Simulation summary

## ordered Al1.5Ga0.5O3 (#146)
PBE results
unit-cell parameter a: 4.872 angstrom
lattice parameter c: 13.24 angstrom
mass density: 4.513 g/cm³
mean NN distance: 1.887 angstrom
Al–neighbour distance averaged over the 6 closest atoms: 1.936 angstrom

## zirconium tantalum niobium nitride (ZrTaNb2N4) (#156)
PBEsol results
unit-cell parameter a: 2.995 angstrom
lattice parameter c: 11.04 angstrom
mass density: 9.950 g/cm³
mean NN distance: 2.194 angstrom
minimum distance between any two atoms: 2.168 angstrom

## FeB-type titanium monosilicide (#62)
LDA results
unit-cell parameter a: 6.408 angstrom
cell length b: 3.594 angstrom
lattice parameter c: 4.928 angstrom
mass density: 4.445 g/cm³
mean NN distance: 2.450 angstrom
minimum distance between any two atoms: 2.377 angstrom
experimental value: a = 6.55, b = 3.64, c = 4.99 Å (published cell of synthetic TiSi, on the paper's own axes), density = 4.32 g/cm³ (orthorhombic, theoretical density)

## intermetallic Na3AgIn2 (#227), Pb_{In}, 1/8 substitution
PBEsol results
unit-cell parameter a: 13.59 angstrom
mean distance between the dopant and its 12 nearest neighbours: 3.202 angstrom
change in average atomic volume: 1.303 %

## RuIrCo (P3m1)
LDA results
unit-cell parameter a: 2.629 angstrom
lattice parameter c: 6.265 angstrom

## CuPt-ordered GaP0.5As0.5 (#160), Pb_{Ga} (next to 3 As and 1 P), 1/14 substitution
PBE results
unit-cell parameter a: 4.023 angstrom
lattice parameter c: 19.73 angstrom
mean distance between the dopant and its 4 nearest neighbours: 2.719 angstrom
change in average atomic volume: 3.636 %

## indium aluminum antimonide (In2AlSb3) (#156), Cd_{Al}, 1/4 substitution
PBE results
unit-cell parameter a: 4.599 angstrom
lattice parameter c: 11.34 angstrom
mean distance between the dopant and its 4 nearest neighbours: 2.837 angstrom
change in average atomic volume: 0.674 %

## Li3NbS4 (P-43m)
r2SCAN results
unit-cell parameter a: 6.065 angstrom

## SnGeSeTe (#6)
r2SCAN+rVV10 results
unit-cell parameter a: 4.751 angstrom
cell length b: 4.108 angstrom
lattice parameter c: 11.49 angstrom

## TiSSe (P3m1)
PBE+D3(BJ) results
unit-cell parameter a: 3.418 angstrom
lattice parameter c: 5.745 angstrom
mass density: 4.541 g/cm³
mean NN distance: 2.449 angstrom
Se–neighbour distance averaged over the 3 closest atoms: 2.554 angstrom

## Al3PAsSb (#156)
LDA results
unit-cell parameter a: 4.055 angstrom
lattice parameter c: 9.959 angstrom

## calcium cadmium antimonide (CaCd2Sb2) (#12)
r2SCAN results
unit-cell parameter a: 8.105 angstrom
cell length b: 4.682 angstrom
lattice parameter c: 7.628 angstrom
mass density: 5.833 g/cm³
mean NN distance: 2.958 angstrom
Ca–neighbour distance averaged over the 6 closest atoms: 3.256 angstrom

## zinc-blende boron phosphide, Si_{P}, 1/27 substitution
PBE results
unit-cell parameter a: 4.551 angstrom
mean distance between the dopant and its 4 nearest neighbours: 2.017 angstrom
change in average atomic volume: 0.272 %

## 6H-SiC (P63mc), Al substituting for Si (site 3 of 3), 1 in 24
PBEsol results
unit-cell parameter a: 3.084 angstrom
lattice parameter c: 15.18 angstrom
mean distance between the dopant and its 4 nearest neighbours: 1.978 angstrom
change in average atomic volume: 0.663 %

## ZrTi2CN2 (#107), S_{N} (next to 2 Ti and 4 Zr), 1/10 substitution
r2SCAN results
unit-cell parameter a: 3.161 angstrom
lattice parameter c: 13.41 angstrom
mean distance between the dopant and its 6 nearest neighbours: 2.410 angstrom
change in average atomic volume: 3.958 %

## EuGe2-type barium disilicide
PBE results
unit-cell parameter a: 4.071 angstrom
lattice parameter c: 5.342 angstrom
mass density: 4.191 g/cm³
mean NN distance: 2.735 angstrom
minimum distance between any two atoms: 2.448 angstrom
experimental value: a = 4.065, c = 5.347 Å (polycrystal, powder XRD), density = 4.26 g/cm³ (high-pressure form, EuGe2 type)

## PtHfSe2Te2, two-dimensional structure
PBE results
remark: doubtful: the cells may differ in a second way, such as a distortion that only some of them made, so their differences needn't come from the stated change
unit-cell parameter a: 3.870 angstrom
cell length b: 6.379 angstrom
vertical height h between the lowest and highest atoms: 3.554 angstrom

## intermetallic TaRe (#65)
LDA results
unit-cell parameter a: 3.143 angstrom
cell length b: 4.508 angstrom
lattice parameter c: 4.407 angstrom
mass density: 19.53 g/cm³
mean NN distance: 2.706 angstrom
minimum distance between any two atoms: 2.706 angstrom

## TaSiCSn (#25)
PBE results
unit-cell parameter a: 2.996 angstrom
cell length b: 3.101 angstrom
lattice parameter c: 7.345 angstrom

## potassium zinc arsenide (K4ZnAs2) (#166), Al_{Zn}, 1/4 substitution
PBEsol results
unit-cell parameter a: 5.722 angstrom
lattice parameter c: 26.77 angstrom
mean distance between the dopant and its 2 nearest neighbours: 2.310 angstrom
change in average atomic volume: 1.825 %

## epsilon-Cu3Sb (Pmmn)
PBE results
unit-cell parameter a: 4.270 angstrom
cell length b: 5.475 angstrom
lattice parameter c: 5.190 angstrom
mass density: 8.551 g/cm³
mean NN distance: 2.631 angstrom
minimum distance between any two atoms: 2.588 angstrom
experimental value: a = 5.46 Å (TiCu3 type, high-temperature, on the paper's own axes)

## ordered Hf0.75Zr0.25O2 (#25), In_{Hf} (site 2 of 2), 1/6 substitution
PBEsol results
unit-cell parameter a: 3.590 angstrom
cell length b: 7.195 angstrom
lattice parameter c: 5.132 angstrom
mean distance between the dopant and its 4 nearest neighbours: 2.102 angstrom
change in average atomic volume: 1.673 %

## barium scandium niobium oxide (Ba2ScNbO6) (#123)
PBE results
unit-cell parameter a: 4.141 angstrom
lattice parameter c: 8.370 angstrom
mass density: 5.884 g/cm³
mean NN distance: 2.187 angstrom
Ba–neighbour distance averaged over the 12 closest atoms: 2.945 angstrom

## HfSnS4 (I-4), Mo substituting for Sn, 1 in 5
PBE results
unit-cell parameter a: 6.033 angstrom
lattice parameter c: 10.29 angstrom
mean distance between the dopant and its 4 nearest neighbours: 2.290 angstrom
change in average atomic volume: -0.780 %

## ordered Hf0.5Zr0.5W2 (#216)
PBE results
unit-cell parameter a: 7.635 angstrom

## Ge7C (P3m1), Si substituting for Ge (site 5 of 7), 1 in 28
PBEsol results
unit-cell parameter a: 3.817 angstrom
lattice parameter c: 12.69 angstrom
average distance from the dopant site to its nearest neighbor: 1.910 angstrom
change in average atomic volume: -0.539 %

## intermetallic NaPd3 (#139), Pt_{Pd} (site 1 of 2), 1/24 substitution
PBEsol results
unit-cell parameter a: 3.931 angstrom
lattice parameter c: 7.938 angstrom
mean distance between the dopant and its 12 nearest neighbours: 2.784 angstrom
change in average atomic volume: 0.024 %

## Zn3HgS2Te2 (#1)
PBEsol results
unit-cell parameter a: 4.103 angstrom
cell length b: 7.155 angstrom
lattice parameter c: 7.200 angstrom
mass density: 5.955 g/cm³
mean NN distance: 2.450 angstrom
Zn–neighbour distance averaged over the 4 closest atoms: 2.498 angstrom

## ordered Zr0.4Ti0.6N (#12)
PBE results
unit-cell parameter a: 10.33 angstrom
cell length b: 3.118 angstrom
lattice parameter c: 7.624 angstrom

## InAlPAs (R3m), under -1.5% of biaxial strain in the (0001) plane (on the ordered crystal's own axes)
PBEsol results
unit-cell parameter a: 4.014 angstrom
lattice parameter c: 20.25 angstrom

## palladium nickel germanide (PdNiGe2) (#11)
PBE results
unit-cell parameter a: 5.606 angstrom
cell length b: 3.557 angstrom
lattice parameter c: 6.099 angstrom
mass density: 8.475 g/cm³
mean NN distance: 2.420 angstrom
cell angle beta (conventional cell): 90.28 degrees

## MoTaS2Se2 (#187), Bi_{S}, 1/8 substitution
PBE+D3(BJ) results
unit-cell parameter a: 3.263 angstrom
lattice parameter c: 12.85 angstrom
mean distance between the dopant and its 3 nearest neighbours: 3.022 angstrom
change in average atomic volume: 2.731 %